crystal	space group	case	theory	remark	result	measured
Ge₂BiSb₃Te₈	R3m	+1% equibiaxial strain in (0001), other strain components zero	PET-MAD-S 1.6 (machine-learned potential)	-	E(ε) − E(0) 1.751 meV atom⁻¹; average in-plane normal stress (+ tensile, − compressive) 0.909 GPa	-
cupric chloride	P2₁/c	-	PBE+D3	-	electronic density of states near the Fermi level (within about 0.2 eV) 0.720 states/eV per atom	-
ordered AlAs₀.₅P₀.₅	P3m1	P3m1 configuration, 33% heteroatomic pairs	DFT-LDA	-	relative energy taking the P3m1 atomic ordering with 17% unlike-species pairs as zero 0.035 meV atom⁻¹	-
PZT 50/50	Amm2	-	rSCAN	-	calculated minimum direct band gap 3.074 eV	-
MgCuZn₄O₆	P3m1	-	GGA-PBE	-	highest spin magnetic moment among all atomic sites 0.307 μ_B	-
barium aluminum tantalate	P4/mmm	-	DFT-LDA	-	theoretical density 7.659 g/cm3; mean distance to the closest neighbouring atom 2.119 Å; lattice parameter along the a axis 3.976 Å; lattice constant c 7.934 Å; Ba-site bond length averaged over the 12 nearest neighbours 2.814 Å	-
CdZnSeS	Pmm2	(001) in-plane biaxial strain of -3%	Stillinger-Weber (force field)	-	mean atomic volume 23 A^3/atom	-
SnGe₂C	P3m1	-	DFT-LDA	-	ΔE_f 0.5 eV per atom	-
AlBNP	P-6m2	-	GGA-PBE	doubtful: the gap is so narrow that the bands may be crossed or inverted	calculated E_gap 0.1 eV	-
B6N5P	R3	-3.6% biaxial strain in the (0001) plane, other dimensions held	GFN1-xTB (tight binding)	-	effective mass of electrons 0.62 m_0	-
rutile magnesium fluoride	-	-	HSE03	-	calculated E_gap 9.0 eV	band gap = 12.4 eV (reflectance)
LuFeO3	P63cm	-2.4% uniaxial strain along [0001], other dimensions held	GGA-PBE	-	mean distance to the closest neighbouring atom 1.966 Å; minimum first-shell coordination distance d_min of Lu 2.205 Å; longest Lu–X distance (X = first-shell neighbor) 2.322 Å	-
HgCl	I4/mmm	-	r2SCAN+rVV10	-	effective mass of electrons 0.59 m_0	-
Hf₃Nb₃CrN₇	Cm	+1.5% equibiaxial strain in (010), other strain components zero	DFT-LDA	-	electronic density of states near the Fermi level (within about 0.4 eV) 0.352 states/eV per atom; E(ε) − E(0) 9.056 meV atom⁻¹; average in-plane normal stress (+ tensile, − compressive) 9.189 GPa	-
ZrO2	P42/nmc	+3% biaxial strain in the (110) plane, other dimensions held	GGA-PBE	-	softest optical mode frequency at q = 0 (negative if unstable) 21.74 cm^-1; ⟨ε_∞⟩ 5.430; mean long-wavelength refractive index 2.330	ZrO2 (tetragonal, P42/nmc): refractive index = 2.05 (film, visible region, approximate); unstrained ZrO2 (tetragonal, P42/nmc): electronic permittivity = 4.9 (orientation average)
In₂SbBi	P4mm	-	PBE+D3(BJ)	-	ΔE_f 0.0 eV per atom	-